{"compound": "VNiSi3", "space_group": "P2/m", "method": "DFT-PBEsol", "ΔE_f [eV per atom]": -0.2}
{"compound": "Ga8P3Sb5", "space_group": "P3m1", "method": "BEEF-vdW", "atomic volume [Å^3/atom]": 27}
{"compound": "Pd4In3Sn3", "space_group": "P2/m", "method": "r²SCAN+D3(BJ)", "electronic density of states near the Fermi level (within about 0.4 eV) [states/eV per atom]": 0.359}
{"compound": "Au4Cu3Li", "space_group": "I4/mmm", "method": "DFT-PBEsol", "lowest Γ-point phonon frequency excluding acoustic modes (imaginary reported as negative) [1/cm]": 67.34}
{"compound": "PtCo7", "space_group": "P-6m2", "method": "DFT-HSE06", "net magnetization [μB/atom]": 1.8}
{"compound": "V6ReMn", "space_group": "Cmmm", "method": "PET-OMat-S (machine-learned potential)", "lowest Γ-point phonon frequency excluding acoustic modes (imaginary reported as negative) [1/cm]": 142.2}
{"compound": "Ga2InAs2Sb", "space_group": "P3m1", "method": "GAM", "remark": "doubtful: differences from other cells or methods may come from unequal k-meshes, smearings or other settings", "G_VRH [GPa]": 28.37, "isotropic Young's modulus in the Voigt–Reuss–Hill (VRH) scheme [GPa]": 69.21, "C11 [GPa]": 80.98, "C12 [GPa]": 24.22, "C13 [GPa]": 16.06, "C33 [GPa]": 96.27}
{"compound": "Hf4Se3S", "space_group": "C2", "method": "SCAN+rVV10", "ΔE_f [eV per atom]": -1.4}
{"compound": "HfNi2Al5", "space_group": "I4/mmm", "method": "DFT-r2SCAN", "cell parameter a [angstrom]": 3.978, "c lattice constant [angstrom]": 14.41, "ρ [g/cm³]": 6.274, "mean nearest-neighbour distance [angstrom]": 2.501, "shortest Ni–neighbor distance in the first coordination shell [angstrom]": 2.397, "d_max from Ni to its first coordination shell [angstrom]": 2.827}
{"compound": "CrMoSi2C4", "space_group": "P3m1", "method": "MS-PBEl", "remark": "doubtful: it includes the strain energy of another functional's geometry", "ΔE_f [eV per atom]": 0.2}
{"compound": "AgCu3", "space_group": "C2/m", "system": "+2.4% equibiaxial strain in (001)", "method": "PET-MAD-S 1.6 (machine-learned potential)", "atomic volume [Å^3/atom]": 13}
{"compound": "In4Sn4SbP3", "space_group": "P-43m", "method": "DFT-HSE06", "theoretical energy band gap [eV]": 0.0}
{"compound": "Mg3P2 (magnesium phosphide)", "space_group": "C2/m", "experimental value": "Mg3P2 (Ia-3): band gap = 1.6 eV (approximate value)", "method": "DD-PBE0", "theoretical direct band gap [eV]": 2.364}
{"compound": "MnFeCo4Ga2", "space_group": "R-3m", "system": "R-3m order with 100% unlike pairs", "method": "PBEsol+DMFT", "theoretical energy band gap [eV]": 0.0}
{"compound": "Ba2LaRhO6", "space_group": "C2/m", "method": "DFT-HSE06", "net magnetization [μB/atom]": 0.2}
{"compound": "MgZnPbVO6", "space_group": "R3", "method": "r²SCAN+rVV10", "remark": "doubtful: it includes the strain energy of another functional's geometry", "ΔE_f [eV per atom]": -2.1}
{"compound": "BaBiSe2F", "space_group": "P4/nmm", "system": "+1.5% uniaxial deformation along [110], cell otherwise fixed", "method": "DFT-r2SCAN", "energy difference ΔE with respect to the unstrained lattice [meV atom⁻¹]": 1.639, "σ (uniaxial, tension positive) [GPa]": 1.449}
{"compound": "Ag2CuInS4", "space_group": "I-42m", "system": "-0.8% equibiaxial strain in (001)", "method": "PBEsol+DMFT", "highest long-lived on-site d-electron moment in the paramagnetic (PM) phase [μB]": 0.026, "largest instantaneous d-electron local moment [μB]": 0.449, "quasiparticle mass enhancement 1/Z": 1.005}
{"compound": "Ba3SnO4", "space_group": "Amm2", "method": "SevenNet-0 (machine-learned potential)", "atomic volume [Å^3/atom]": 21}
{"compound": "CrGa", "space_group": "Pm-3m", "system": "ε_[111] = +1.6%, uniaxial", "method": "MS0", "net magnetization [μB/atom]": 0.0}
{"compound": "L12 FePt3", "space_group": "Pm-3m", "system": "+0.8% uniaxial strain along [111]", "experimental value": "unstrained FePt3 (Pm-3m): ordered moment = 3.3 μB (for Fe, neutron diffraction)", "method": "mBEEF", "remark": "not the ground state", "electronic density of states near the Fermi level (within about 0.2 eV) [states/eV per atom]": 0.836, "Fermi-surface average of v_F [10⁵ m/s]": 4.120, "DOS spin polarization near E_F [%]": -21.19, "largest local magnetic moment (spin contribution) [μB]": 3.497, "energy difference ΔE with respect to the unstrained lattice [meV atom⁻¹]": 0.821, "σ (uniaxial, tension positive) [GPa]": 2.392}
{"compound": "Pb2MnWO6", "space_group": "Fm-3m", "method": "LAK", "largest local magnetic moment (spin contribution) [μB]": 4.483}
{"compound": "BaPdSn3", "space_group": "I4mm", "method": "MS1", "remark": "doubtful: it includes the strain energy of another functional's geometry", "ΔE_f [eV per atom]": -0.7}
{"compound": "Cd3ZnS2Te2", "space_group": "R3m", "method": "HISS+SOC", "m_e* [m₀]": 0.16}